Simulation summary

| compound | space group | case | theory | remark | result | experimental value |
|---|---|---|---|---|---|---|
| LiBiCl4 | C2/m | freestanding sheet, 1 ML | LDA | - | cleavage energy 0.2 J/m² | - |
| TiSSe | P3m1 | freestanding sheet, 3-layer stack | LDA | - | cleavage energy 0.3 J/m² | - |
| TiPt8 | I4/mmm | - | PBE | - | lattice constant a 8.409 Å; lattice constant c 3.942 Å | a = 8.312, c = 3.897 Å (diffraction) |
| Heusler MnCo2Sb | Fm-3m | (110) surface, 6.3 Å film | r2SCAN+rVV10 | - | magnetic moment 1.5 μB per atom | - |
| Ga3Al3As5Sb | P3m1 | neutral V_As center (site 2 of 5), 36-atom supercell, referenced to the pure elements | PBE+D3 | doubtful: it includes the strain energy of another functional's geometry | formation energy 4.1 eV | - |
| Ge2SiC | P3m1 | (11-20) surface, 8.8 Å film | LDA | - | electron affinity 4.4 eV | - |
| Sc2InAlN4 | I-4m2 | Cd_Sc center (site 1 of 2), 1 in every 8 substituted | HSE06 | - | calculated gap between filled and empty levels 0.000 eV; largest spin moment on one atom 0.092 μB | - |
| MgZnO2 | C2/m | (0 1 0) surface, 7.6-Å-thick slab | HSE06@PBE | - | calculated smallest direct gap 2.503 eV | MgZnO2 (alloy, P63mc): band gap 4.5 eV (film) |
| Sc2Ge2Te5 | P-3m1 | Sb substituting for Te (next to 3 Sc), 1 in 20 | SevenNet-l3i5 (machine-learned potential) | doubtful: it includes the strain energy of another functional's geometry | substitution energy 1.8 eV | - |
| HfSnS4 | Imma | - | PBEsol | - | bulk modulus 41 GPa | - |
| nickel monoaluminide (NiAl) | P6/mmm | (10-11) surface, 10.5-Å-thick slab | PBE | - | work function 4.1 eV | NiAl (Pm-3m): work function 4.8 eV (single crystal, (110) face) |
| SiGe | Cm | neutral Ge_Si center (site 4 of 5), 30-atom cell, Ge-rich growth conditions | PBE | - | formation energy 0.1 eV | - |